Compound & Symmetry & Case & Method & Remark & Result & experiment \\
\hline
In2SnSe & I-42d & - & r2SCAN+rVV10 & - & volume 33 Å³ per atom & - \\
RbScO2 & R-3m & (10-11) facet & DFT (r2SCAN) & - & surface energy 0.6 J/m² & - \\
K2DyCl5 & Pnma & - & hybrid DFT (HSE06) & 4f levels left out & computed band gap 6.4 eV & - \\
Sr2Cu2CoO2S2 & I4/mmm & - & hybrid DFT (HSE06) & - & largest atomic moment 2.49 μB; magnetisation 0.00 T; lead of parallel spins over the best other order -91 meV per magnetic atom & ordered moment = 3.81 μB (for Co, powder neutron diffraction) \\
HfTa2N & P4/nmm & Se_i & DFT (r2SCAN) & with one N atom pushed out of its site & volume that one added Se atom takes up 20.0 Å³ & - \\
Mo36CuGa18C18 & Amm2 & nonmagnetic calculation & DFT (r2SCAN) & - & volume 13 Å³ per atom & - \\
TaI2Cl2 & Immm & - & r2SCAN+rVV10 & - & computed band gap 1.3 eV & - \\
P2Te4O13 & P2_1/c & - & DFT (r2SCAN) & - & electronic permittivity by r2SCAN 4.08 & - \\
KIn2Sb2 & C2/m & - & r2SCAN+rVV10 & - & volume 34 Å³ per atom & - \\
Bi3InO7 & C222_1 & (130) facet & DFT (r2SCAN) & - & surface energy 0.5 J/m² & - \\
In7AlP8 & F-43m & - & DFT (r2SCAN) & - & magnetic moment 0.0 μB per atom & - \\
Ag3SnTe3 & P2_1/c & (110) facet & r2SCAN+rVV10 & perhaps lowered by a distortion & surface energy 0.3 J/m² & - \\
LaCO & C2/m & H_i & r2SCAN+rVV10, against HSE06's band edges & - & defect's deepest level, from the nearer band edge 1.44 eV; defect's donor level, below the conduction-band bottom 1.44 eV; defect's acceptor level, above the valence-band top 2.98 eV; formation energy of interstitial H⁺ at the valence-band top -1.61 eV & - \\
CdZnSe2 & P-4m2 & - & r2SCAN+rVV10 & - & formation energy -0.8 eV per atom & - \\
Nb2SbO6F & Imma & (010) facet & band alignment in G0W0 (on r2SCAN's bands) & a learned potential puts a cut that couldn't be used 0.26 J/m² lower; the crystal distorts in a learned potential & ionisation energy by G0W0 8.36 eV; electron affinity by G0W0 5.16 eV; margin for making hydrogen at pH 7 by G0W0 -1.13 eV; margin for making oxygen at pH 7 by G0W0 3.11 eV; limiting margin for splitting neutral water by G0W0 at the most stable face -1.13 eV & - \\
CsAlSe2 & C2/c & (010) facet & the study of adsorption in HSE06 (starting from r2SCAN+rVV10's structures) & - & adsorption energy of H by HSE06 2.11 eV & - \\